DFT results

AlMgYLa (space group P4mm) / HSE06 hybrid DFT / calculated energy gap: 0.00 eV
ZrRb$_2$I$_3$Br$_3$ (space group R3m), 1 + 1 superlattice / TPSS / calculated energy gap: 2.16 eV
SnIn (space group P4/mmm), 3 + 3 superlattice / HSE06 hybrid DFT / calculated energy gap: 0.00 eV; vs experiment: SnIn (phase not stated): band gap = 0 eV (a metal, no gap)
B2 GaRh / HSE06 hybrid DFT / calculated energy gap: 0.00 eV
AlNiPdHf (space group F-43m) / HSE06 hybrid DFT / calculated energy gap: 0.00 eV
Zr2CuAsP (space group P3m1), 2 + 2 superlattice / MS2 / calculated energy gap: 0.00 eV
AlY$_3$Mg$_2$ (space group P-3m1) / r2SCAN meta-GGA / calculated energy gap: 0.00 eV
Al$_4$CuNiCo$_2$ (space group Pmm2) / GGA-PBEsol / calculated energy gap: 0.00 eV
Bi$_2$AlSr (space group P4/mmm) / HSE06 hybrid DFT / calculated energy gap: 0.00 eV
PtTi$_2$ (space group I4/mmm) / GGA-PBEsol / calculated energy gap: 0.00 eV
TaVSi4 (space group P4/mmm), 1 + 1 superlattice / PBEsol+DMFT / calculated energy gap: 0.00 eV
ordered Ga$_{0.5}$Al$_{0.25}$In$_{0.25}$P$_{0.25}$As$_{0.75}$ (space group Pmm2), 2 + 2 superlattice / TASK / calculated energy gap: 1.54 eV
Ta4Al3Si3 (space group P2/c), 2 + 2 superlattice / GGA-PBEsol / calculated energy gap: 0.00 eV
columbite TiO$_2$ / r²SCANh / calculated energy gap: 3.87 eV; vs experiment: TiO2 (Pbcn): band gap = 3.18 eV (powder, nanostructure, valence-loss EELS and UV-VIS diffuse reflectance)
In$_6$AuAgLa$_2$ (space group P4mm), 2 + 2 superlattice / HSE06 hybrid DFT / calculated energy gap: 0.00 eV
BaAt2 (space group P-3m1) / DD-r²SCANH / calculated energy gap: 4.90 eV
ordered HfSnSSe$_{2.5}$Te$_{0.5}$ (space group P3m1), 2 + 2 superlattice / HSE06+D3(BJ) / calculated energy gap: 0.00 eV
MnPtSe4 (space group C2/m) / rev-vdW-DF2 / calculated energy gap: 0.00 eV
CuSrBaO$_3$ (space group Pmmn), 2 + 2 superlattice / HSE06 hybrid DFT / calculated energy gap: 0.00 eV
In2BrCl (space group P4/mmm), 1 + 1 superlattice / HSE06 hybrid DFT / calculated energy gap: 1.93 eV
AgCoWTi (space group Pm) / HSE06 hybrid DFT / calculated energy gap: 0.00 eV
SnAlPd$_2$ (space group Pmc2$_1$), 1 + 1 superlattice / HSE06 hybrid DFT / calculated energy gap: 0.00 eV
NbWIr6 (space group P-6m2), 1 + 1 superlattice / GGA-PBEsol / calculated energy gap: 0.00 eV
Al$_5$Co$_6$Ge (space group Cmmm) / r2SCAN meta-GGA / calculated energy gap: 0.00 eV
cubic ZrBaO$_3$ (space group Pm-3m) / WC / calculated energy gap: 3.13 eV; vs experiment: band gap = 5.3 eV (cubic perovskite)
FeZnNa$_2$F$_6$ (space group C2/m), 1 + 1 superlattice / WC / calculated energy gap: 0.00 eV
ordered Al$_{0.5}$Ga$_{0.5}$N (space group P3m1), 3 + 3 superlattice / GGA-PBEsol / calculated energy gap: 2.41 eV
U$_2$AsPS$_2$ (space group P4/nmm), 2 + 2 superlattice / HSE06 hybrid DFT / calculated energy gap: 0.00 eV
MoVC$_2$ (space group P3m1), 4 + 4 superlattice / GGA-PBEsol / calculated energy gap: 0.00 eV
AuAgLi$_2$P$_4$ (space group P1), 2 + 2 superlattice / HSE06 hybrid DFT / calculated energy gap: 0.71 eV
SnSeS (space group I212121), 1 + 1 superlattice / GW (G0W0@HSE06) (remark: doubtful: the k-mesh, or the interpolation on it, may be too coarse) / calculated energy gap: 3.26 eV; vs experiment: SnSeS (alloy, P-3m1): band gap = 1.59 eV (nanostructure, diffuse reflectance)
ordered Hg$_{0.5}$Cd$_{0.5}$Se (space group I-42d) / M08-SO / calculated energy gap: 2.01 eV